Computed values

At the r²SCAN+rVV10 level, Li₄SnSe₄ (Pnma, orthorhombic) shows a volume of 23 Å³/atom. As measured, it has a volume of 22.50 Å³/atom (173 K, diffraction).
According to r2SCAN, ordered Cd₀.₇₅Zn₀.₂₅S (P4̄3m, cubic) has a volume of 24 Å³/atom.